an estimate of Ce³⁺'s light (PBEsol ΔSCF and a learned potential's force constants) gives CaSc₂O₄ (calcium scandium oxide) (Pnma, No. 62) an estimated Ce³⁺ Stokes shift of 0.41 eV and an estimated spectral width of each of the two luminescence bands of trivalent cerium at 300 K of 260 meV.
DFT (r2SCAN) gives hexagonal tungsten bronze-type AlF₃ an E_f of -3.86 eV/atom. As measured, AlF3 (R-3c) has a formation enthalpy of -1504 kJ/mol (298 K).